First-principles data

Experiment gives unstrained BeO (P63mc) a volume of 6.90 Å³/atom (diffraction). Calculations on wurtzite BeO (P63mc) (-1.2% uniaxial strain along [1-100]) with hybrid DFT (HSE06) yield an average volume per atom of 6.8 Å³/atom.
Calculations on InAl4As4Sb (I-4m2) (+0.8% biaxial strain in the (001) plane) with DFT (r2SCAN) yield an average volume per atom of 25.4 Å³/atom.
As measured, MoNi3 (Pmmn) has a volume of 11.90 Å³/atom (diffraction). Calculations on MoNi3 (P63/mmc) with optB88-vdW yield an average volume per atom of 12.0 Å³/atom.
Calculations on Ga2AlSb2As (C2221) with DFT (PBEsol) yield an average volume per atom of 26.6 Å³/atom.
Calculations on Mo3P2 (P4/mbm) with DFT (r2SCAN) yield an average volume per atom of 14.1 Å³/atom.
Calculations on BaTiSe3 (P4mm) with hybrid DFT (HSE06) yield an average volume per atom of 25.8 Å³/atom.
Calculations on CBrN (Pmmn) with PBEsol+D3(BJ)-ATM yield an average volume per atom of 21.0 Å³/atom.
With DFT (PBEsol), we obtain for Sr6AsP2At3 (C2/c) an average volume per atom of 35.0 Å³/atom.